Formula, Symmetry, Method, Theoretical Eg^dir [eV], experiment
CrTaO4, P2/m, r2SCAN+U, 1.72, "CrTaO4 (alloy, P42/mnm): band gap = 2.82 eV (UV-vis diffuse reflectance)"